DFT results

S₂Ta₃ (I4/mmm); HSE06+D3(BJ) (remark: doubtful: this method may have relaxed the cell to another structure than the given one; without LO-TO splitting); highest Γ-point phonon frequency: 342 1/cm
Bi₂K₃LuO₈ (P3̄m1); r2SCAN (remark: without LO-TO splitting); highest Γ-point phonon frequency: 754 1/cm
CrB-type YSi (Cmcm), -0.8% uniaxial strain along [100]; PBEsol (remark: without LO-TO splitting); highest Γ-point phonon frequency: 349 1/cm
LaO₄V (I4₁/a); HSE06 (remark: without LO-TO splitting); highest Γ-point phonon frequency: 879 1/cm; vs measured: LaO4V (monoclinic monazite, P21/c): highest zone-centre phonon 874.1 cm⁻¹ (powder, 300 K, Raman spectroscopy)
Ni₅Zr (Cmmm), under uniaxial strain of +1.6% in the [010] direction, other dimensions fixed; HSE06 (remark: without LO-TO splitting); highest Γ-point phonon frequency: 246 1/cm
B₂NiRe (Amm2); HSE06 (remark: without LO-TO splitting); highest Γ-point phonon frequency: 697 1/cm
CuHfY (P4/nmm); MACE-MPA-0 (machine-learned potential) (remark: without LO-TO splitting); highest Γ-point phonon frequency: 192 1/cm
Na₂O₄SbY (P2/m); SevenNet-l3i5 (machine-learned potential) (remark: without LO-TO splitting); highest Γ-point phonon frequency: 469 1/cm
AgMn₂Te₄Tl (I4̄2m); PBEsol (remark: without LO-TO splitting); highest Γ-point phonon frequency: 202 1/cm
BaCaMg (I4mm); HSE06 (remark: without LO-TO splitting); highest Γ-point phonon frequency: 175 1/cm
CdHg₂MgTe₄ (P4̄2m); r2SCAN (remark: without LO-TO splitting); highest Γ-point phonon frequency: 244 1/cm
Pd₃Pt (Cmmm); LDA (remark: without LO-TO splitting); highest Γ-point phonon frequency: 243 1/cm
BrH₄IK₆ (C2/m); r2SCAN (remark: without LO-TO splitting); highest Γ-point phonon frequency: 697 1/cm
Se₄Te₂Zr₃ (P3̄m1); rVV10 (remark: without LO-TO splitting); highest Γ-point phonon frequency: 237 1/cm
Al3BN4 (P-43m), at 1.5 GPa; PBEsol (remark: without LO-TO splitting); highest Γ-point phonon frequency: 762 1/cm
Hf₂N₃Sc (P3̄m1); PET-MAD-S 1.6 (machine-learned potential) (remark: without LO-TO splitting); highest Γ-point phonon frequency: 518 1/cm